First-principles data

DFT (r2SCAN) gives a 2D form of Bi<sub>2</sub>SnTe<sub>4</sub> a CBM depth below vacuum of 4.17 eV.

DFT-PBEsol predicts that the (11-20) rhombohedral TaScC<sub>2</sub> surface in R-3m (slab thickness = 6.3 Å) has a calculated E<sub>gap</sub> of 0.00 eV.

r2SCAN+SOC gives the (0 0 1) monoclinic PtIrSi<sub>2</sub> surface in P2<sub>1</sub>/m (slab thickness = 12.1 Å) a calculated E<sub>gap</sub> of 0.00 eV.

DFT (LDA) predicts that Sn on the Ti site in cubic TiBaO<sub>3</sub> in Pm-3m (site fraction 1/8) has a cell parameter a of 3.958 Å, a mean distance between the dopant and its 6 nearest neighbours of 2.041 Å and a relative change in volume per atom of 1.457 %.

BLYP gives monoclinic Sn<sub>4</sub>Ag<sub>3</sub>AuCuNi<sub>3</sub> in P2/m (remark: doubtful: the cell and its end members may not have kept one structure) an enthalpy of mixing ΔH<sub>mix</sub> from the P2/m end members Ni<sub>3</sub>Au<sub>2</sub>Ag<sub>3</sub>Sn<sub>4</sub> and Ni<sub>3</sub>Cu<sub>2</sub>Ag<sub>3</sub>Sn<sub>4</sub> of 16.51 meV/atom.

DFT (r2SCAN) gives Zn on the Bi site in a sheet of Bi<sub>2</sub>Te<sub>3</sub> (doped with 25% zinc) a calculated max. energy gap near E<sub>F</sub> of 1.409 eV and a calculated gap between the highest occupied and lowest unoccupied levels of 0.000 eV.

DFT-PBE gives neutral antisite Ge on the C sublattice in monoclinic Si<sub>3</sub>CGe<sub>2</sub> in Cm (30-atom simulation cell) a DOS near E<sub>F</sub> (about ±0.4 eV) of 0.075 states/eV per atom.

optB88-vdW predicts that orthorhombic Nb<sub>5</sub>Ta<sub>3</sub> in Pmmm has a formation energy per atom of 0.00 eV per atom.

HSE06@PBE gives tetragonal GaInLi<sub>2</sub>Cs<sub>4</sub>Cl<sub>12</sub> in I4/mmm a calculated E<sub>gap</sub> of 2.16 eV.

DFT (LDA) predicts that ScInAl2O6 in R3 has a formation energy per atom of -3.13 eV per atom.

r2SCAN+D3(BJ) predicts that the (100) surface of SrAuSi3 in I4mm (8.8 Å film) has a work function Φ of 3.73 eV.

rev-vdW-DF2 gives a 2D form of 2H-TaS<sub>2</sub> in P6<sub>3</sub>/mmc (1-layer slab) a formation energy per atom of -1.19 eV per atom.

B3LYP predicts that orthorhombic TiZrPbSrO<sub>6</sub> in Pmm2 (remark: doubtful: it includes the strain energy of another functional's geometry) has an enthalpy of mixing ΔH<sub>mix</sub> from the P4mm end members Pb<sub>2</sub>ZrTiO<sub>6</sub> and Sr<sub>2</sub>ZrTiO<sub>6</sub> of 3.302 meV/atom.

DFT-PBE gives a neutral Ga-on-Se antisite in a sheet of Ga2TeSe (36-atom cell, from the pure elements) an E<sub>f</sub> of 2.56 eV.

HSE06@PBE gives CuPt-ordered Ga<sub>2</sub>PAs a calculated E<sub>gap</sub> of 1.48 eV. In experiments on Ga2PAs (alloy, F-43m), the band gap is 2.0 eV (300 K).

DFT-PBEsol predicts that orthorhombic GaMoAs in Fmm2 (ε<sub>biaxial</sub> = +0.8%, strain plane (110)) has a cell parameter a of 4.627 Å, a length of lattice vector b of 4.675 Å and a c-axis lattice parameter of 8.398 Å.